Formula, Space group, Case, observed, Functional, Calculated Eg [eV]
Cd2NF, I41/amd, -, "Cd2NF (alloy, Fm-3m): optical gap = 2.48 eV (298 K, UV-vis diffuse reflectance)", HSE06 hybrid DFT, 0.00
Au5Zn3, P4/mmm, "+1.5% biaxial strain in the (001) plane, other dimensions held", -, HSE06 hybrid DFT, 0.00
C2N2Te3, Pnma, under an applied pressure of 2 GPa, -, GW (G₀W₀@r2SCAN), 2.74
Pb2Mg2SSe3, P4mm, under an applied pressure of 1.5 GPa, -, WC, 0.89
C10H10Cl4N2Pt, C2/m, -, -, HSE06+D3(BJ), 2.01
CH4N2Te, Pnma, -, -, r2SCAN+D3(BJ)-ATM+SOC, 2.86
NaLiRaSnTe4, I-4, -, -, HSE06 hybrid DFT, 1.71
P3Cl14Br, I4/m, -, -, HSE12s, 2.85